Mg3BN3 (space group P63/mmc, hexagonal); DFT (PBEsol); calculated largest energy gap near the Fermi level 1.288 eV; calculated ε(lowest unoccupied) − ε(highest occupied) 1.288 eV
Sr2SnO4 (space group Cmce); DD-RSH-CAM; calculated largest energy gap near the Fermi level 6.218 eV; calculated ε(lowest unoccupied) − ε(highest occupied) 6.218 eV; vs observed: optical gap 4.6 eV (roughly, at an unstated temperature, by optical absorption)
AuCl (space group I41/amd); HSE06 hybrid DFT; calculated largest energy gap near the Fermi level 3.272 eV; calculated ε(lowest unoccupied) − ε(highest occupied) 3.272 eV
YPb2SbO6 (space group C2/m, monoclinic); DD-PBE0; calculated largest energy gap near the Fermi level 3.613 eV; calculated ε(lowest unoccupied) − ε(highest occupied) 3.613 eV
GaAl2AsSb2 (space group P3m1, trigonal); HSE06 hybrid DFT; calculated largest energy gap near the Fermi level 0.458 eV; calculated ε(lowest unoccupied) − ε(highest occupied) 0.458 eV
CaH2PbO2Br2 (space group Cm, monoclinic), I-on-Br substitution (site 2 of 2), 1/8 substitution; HSE06 hybrid DFT; calculated largest energy gap near the Fermi level 3.959 eV; calculated ε(lowest unoccupied) − ε(highest occupied) 3.959 eV
Ga3Al3PAs5 (space group P1), S substituting for As (site 2 of 5), 1 in 10; r²SCAN+D3(BJ); calculated largest energy gap near the Fermi level 1.379 eV; calculated ε(lowest unoccupied) − ε(highest occupied) 0.000 eV
SnGe5Te6 (space group Cm, monoclinic); HSEsol; calculated largest energy gap near the Fermi level 0.728 eV; calculated ε(lowest unoccupied) − ε(highest occupied) 0.728 eV
magnesium gallium hafnium oxide MgGa2HfO6 (space group R3, rhombohedral), neutral Cu in an interstitial position, 40 atoms per supercell; HSE06 hybrid DFT; calculated largest energy gap near the Fermi level 2.780 eV; calculated ε(lowest unoccupied) − ε(highest occupied) 0.000 eV
ordered In0.75Ga0.25S (space group Pm, monoclinic), Se-on-S substitution (site 4 of 4), 1/16 substitution; DD-RSH-CAM; calculated largest energy gap near the Fermi level 2.844 eV; calculated ε(lowest unoccupied) − ε(highest occupied) 2.844 eV
indium aluminum arsenide InAl5As6 (space group P-4m2, tetragonal), C-on-As substitution (site 2 of 3), 1/12 substitution; revTPSS (remark: doubtful: the k-points may have missed a band edge, or a crossing of bands); calculated largest energy gap near the Fermi level 1.104 eV
ordered InSe0.75S0.25 (space group P-6m2, hexagonal), Te-on-Se substitution (site 2 of 3), 1/18 substitution; DD-RSH-CAM; calculated largest energy gap near the Fermi level 1.448 eV; calculated ε(lowest unoccupied) − ε(highest occupied) 1.448 eV
strontium zirconium oxide Sr4Zr4O11 (space group P1, triclinic), Y-on-Zr substitution (site 4 of 4), 1/8 substitution; r²SCAN+rVV10; calculated largest energy gap near the Fermi level 1.915 eV; calculated ε(lowest unoccupied) − ε(highest occupied) 0.167 eV
scandium molybdenum oxide Sc2MoO6 (space group P42/mnm, tetragonal); DFT (PBEsol); calculated largest energy gap near the Fermi level 1.847 eV; calculated ε(lowest unoccupied) − ε(highest occupied) 1.847 eV
Be2Zn3SSe4 (space group I-4m2), As substituting for S, 1 in 5; HISS; calculated largest energy gap near the Fermi level 1.830 eV; calculated ε(lowest unoccupied) − ε(highest occupied) 1.220 eV; M_tot per cell 1 μB; largest local magnetic moment (spin contribution) 0.331 μB
NaCaCrH6 (space group F-43m); HSE06 hybrid DFT; calculated largest energy gap near the Fermi level 4.132 eV; calculated ε(lowest unoccupied) − ε(highest occupied) 4.132 eV; largest local magnetic moment (spin contribution) 2.261 μB